r2SCAN+rVV10 run on KSb4O6Br (P6/mmm, hexagonal) (remark: without LO-TO splitting) finished: highest Γ-point phonon frequency = 750 1/cm
r2SCAN+rVV10 run on NaAsF6 (R-3, rhombohedral) (remark: without LO-TO splitting) finished: highest Γ-point phonon frequency = 689 1/cm
r2SCAN+rVV10 run on TeO2 (P21, monoclinic) (remark: without LO-TO splitting) finished: highest Γ-point phonon frequency = 743 1/cm; vs experiment: TeO2 (P43212): highest zone-centre phonon = 786 cm⁻¹ (single crystal, 85 K, Raman scattering)
r2SCAN meta-GGA run on CsIO3 (R3m) (remark: without LO-TO splitting) finished: highest Γ-point phonon frequency = 768 1/cm
r2SCAN+rVV10 run on KNa2BF6 (I-4m2, tetragonal) (remark: without LO-TO splitting) finished: highest Γ-point phonon frequency = 1124 1/cm
r2SCAN meta-GGA run on Li2PoF6 (P-31m) (remark: without LO-TO splitting) finished: highest Γ-point phonon frequency = 522 1/cm
r2SCAN+rVV10 run on MgBaH4 (Cmcm, orthorhombic) (remark: without LO-TO splitting) finished: highest Γ-point phonon frequency = 1484 1/cm
r2SCAN meta-GGA run on TaPmO4 (P2/c, monoclinic) (remark: without LO-TO splitting) finished: highest Γ-point phonon frequency = 808 1/cm
r2SCAN+rVV10 run on KBF4 (F-43m) (remark: without LO-TO splitting) finished: highest Γ-point phonon frequency = 1077 1/cm
r2SCAN meta-GGA run on Bi2MgO6Te (R3, rhombohedral) (remark: without LO-TO splitting) finished: highest Γ-point phonon frequency = 761 1/cm
r2SCAN+rVV10 run on PbI2 (Pnma, orthorhombic) (remark: without LO-TO splitting) finished: highest Γ-point phonon frequency = 120 1/cm; vs experiment: PbI2 (layered hexagonal, P-3m1): highest zone-centre phonon = 94.1 cm⁻¹ (film, 300 K, Raman)
r2SCAN+rVV10 run on Ba2YTaO6 (Fm-3m) (remark: without LO-TO splitting) finished: highest Γ-point phonon frequency = 835 1/cm
r2SCAN meta-GGA run on WV4O13 (Pm, monoclinic) (remark: without LO-TO splitting) finished: highest Γ-point phonon frequency = 1027 1/cm
r2SCAN meta-GGA run on LuLiO2 (Pnma, orthorhombic) (remark: without LO-TO splitting) finished: highest Γ-point phonon frequency = 681 1/cm
r2SCAN meta-GGA run on NaScF4 (P4/nbm) (remark: without LO-TO splitting) finished: highest Γ-point phonon frequency = 513 1/cm
r2SCAN meta-GGA run on LiF (P63mc, hexagonal) (remark: without LO-TO splitting) finished: highest Γ-point phonon frequency = 641 1/cm; vs experiment: LiF (Fm-3m): highest zone-centre phonon = 305.2 cm⁻¹